At the PBEsol level, YHfSb (P4/nmm, No. 129) shows a ρλ figure of merit for basal-plane transport of 12.12 10⁻¹⁶ Ω m², a (ρλ)_c of 40.42 10⁻¹⁶ Ω m², a Poisson's ratio ν_H in the Hill approximation of 0.294, a polycrystalline P-wave velocity of 4.143 km s⁻¹, a transverse wave speed c_T in a polycrystalline solid of 2.238 km s⁻¹ and a θ_D from the mean sound velocity of 257.0 K.

According to r²SCAN, GaAlInB2N5 (Cm) (-0.8% biaxial strain in the (001) plane) has a cell volume per atom of 9.3 Å^3/atom.

At the HSE06 level, Co2N (Pnnm) (+3.6% shear strain between [010] and [100]) shows a calculated band-gap energy of 0.00 eV.

At the PET-OMAD-S (machine-learned potential) level, rock-salt tantalum monocarbide (+3% [110] uniaxial strain) shows a cell volume per atom of 11.1 Å^3/atom. When unstrained TaC (Fm-3m) is measured, the volume is 11.04 Å³/atom (diffraction).

According to MACE-MPA-0+D3(BJ) (machine-learned potential), potassium peroxide (P-6m2, No. 187) has a cell volume per atom of 18.4 Å^3/atom. In the lab, KO (Cmce) shows a volume of 19.10 Å³/atom (diffraction).

According to PBEsol, PdFeOTe (P4/nmm, No. 129) has a lattice parameter a of 3.867 Å, a unit-cell parameter c of 8.293 Å, a D_calc of 8.191 g cm⁻³, an avg. NN distance r_NN of 2.331 Å, a shortest Fe–X distance (X in the first shell) of 1.935 Å and a distance from iron to the furthest atom in its first coordination sphere of 1.935 Å.

At the HSE06+D3(BJ) level, In3N2 (R-3m, No. 166) shows an incompressibility of 133 GPa.

At the optB88-vdW level, YW2B6 (P6/mmm, No. 191) shows a density of states N(E) averaged over approximately E_F ± 0.2 eV of 0.434 states/eV per atom.

At the HSE06 level, Hf3Co (P4/mmm, No. 123) (remark: without LO-TO splitting) shows a highest optical phonon frequency at Γ of 164 cm⁻¹.

According to r²SCAN, YScAg (I4mm, No. 107) (remark: doubtful) has an electron-phonon resistivity at 300 K of 149.8 uOhm cm.

According to HSE06, Ti6PtAl (Pm-3) has a calculated band-gap energy of 0.00 eV.

At the HSE06 level, AlCoRhNi (Pmmm) (remark: doubtful: it relaxed to a cell whose proportions differ from the given one's by over 8%) shows a ΔE_f of -0.63 eV per atom.

At the MACE-MPA-0+D3(BJ) (machine-learned potential) level, Zr2Sn3S7Se3 (P3m1, No. 156) shows an elastic constant C44 of 9.52 GPa and a Poisson's ratio ν_H in the Hill approximation of 0.255.

According to PBEsol, Sr2STe (P4/nmm, No. 129) has a cell volume per atom of 35.2 Å^3/atom.

At the LDA level, Ca6Se3Te2S (C2/m) shows a transverse wave speed c_T in a polycrystalline solid of 2.954 km s⁻¹ and a θ_D from the mean sound velocity of 328.7 K.

According to HSE06, CsNaPdO2 (C2/m, No. 12) has a lowest zone-center optical phonon frequency (negative if imaginary) of -56.92 cm⁻¹.

According to PBEsol, Ti2MoWGe4Si4 (C222) has a density of states N(E) averaged over approximately E_F ± 0.4 eV of 0.408 states/eV per atom.

At the RPA@r2SCAN level, Ba2SeS2 (C2/m) (remark: doubtful: it includes the strain energy of another functional's geometry) shows a ΔE_f of -1.95 eV per atom.

At the HSE06 level, AlIn3S6 (Cm, No. 8) shows a maximum zone-centre vibrational frequency of the computational cell of 495.7 cm⁻¹ and a ΔE_mix vs. I41md In2S3 and I41md Al2S3 of -2.806 meV atom⁻¹.

At the GFN1-xTB (tight binding) level, Pb3SnSeTe3 (P4/mmm) (+1% biaxial strain in the (001) plane) (remark: without LO-TO splitting) shows a highest optical phonon frequency at Γ of 177 cm⁻¹.

According to WC, TaWMoP3 (Cm, No. 8) has a calculated band-gap energy of 0.00 eV.

According to r²SCAN, Mg2CuGaTe4 (I-42m, No. 121) has an elastic constant C33 of 63.60 GPa, an elastic constant C44 of 23.24 GPa, a Poisson's ratio ν_H in the Hill approximation of 0.319, a polycrystalline P-wave velocity of 3.825 km s⁻¹, a transverse wave speed c_T in a polycrystalline solid of 1.971 km s⁻¹ and a θ_D from the mean sound velocity of 210.4 K.

At the LDA level, Zr2NiAl8 (P4/mmm) shows a ΔE_f of -0.51 eV per atom.

According to LDA, CuP (Cmcm, No. 63) (remark: doubtful) has a density of states N(E) averaged over approximately E_F ± 0.2 eV of 0.391 states/eV per atom and a Fermi velocity averaged over the Fermi surface of 6.948 10⁵ m/s.

At the rev-vdW-DF2 level, Mn3PtP (P-4m2, No. 115) (remark: doubtful: it includes the strain energy of another functional's geometry) shows a ΔE_f of 0.13 eV per atom.

According to HSE06, zinc-blende gallium(III) nitride ((110) biaxial strain, ε = +2%) has a calculated direct band gap of 2.648 eV. When unstrained GaN (sphalerite, F-43m) is measured, the band gap is 3.27 eV.

According to PBEsol, HfZrMn2Fe2P4 (C222, No. 21) has a ΔE_f of -1.00 eV per atom.

At the r2SCAN+SOC level, AuInSTe (Cc, No. 9) shows a ΔE_f of -0.39 eV per atom.

According to r2SCAN+rVV10, Ge2S3 (R-3, No. 148) (-2% [0001] uniaxial strain) has a lattice parameter a of 6.105 Å, a unit-cell parameter c of 19.45 Å, a D_calc of 3.831 g cm⁻³, an avg. NN distance r_NN of 2.404 Å, a shortest S–X distance (X in the first shell) of 2.393 Å and a distance from sulfur to the furthest atom in its first coordination sphere of 2.446 Å.

According to HSE06, WZ indium(III) phosphide (remark: without LO-TO splitting) has a highest optical phonon frequency at Γ of 336 cm⁻¹. Experimentally, InP (zinc blende (B3), F-43m) has a highest zone-centre phonon of 306.9 cm⁻¹ (confocal micro-Raman).

According to WC, LiScCuAl (F-43m, No. 216) has a density of states N(E) averaged over approximately E_F ± 0.2 eV of 0.132 states/eV per atom.

According to SevenNet-l3i5 (machine-learned potential), MoRu2Ni (P-6m2, No. 187) has an incompressibility of 244 GPa.